DFT results

| Crystal | Space group | Functional | Calculated band gap [eV] | measured |
|---|---|---|---|---|
| Ca4Se3Te | No. 8 | HSE06@PBE | 3.3 | - |
| WMoS2Se2 | No. 6 | DFT-LDA | 0.8 | WMoS2Se2 (alloy, P63/mmc): optical gap = 1.74 eV (nanostructure, UV-Vis absorbance) |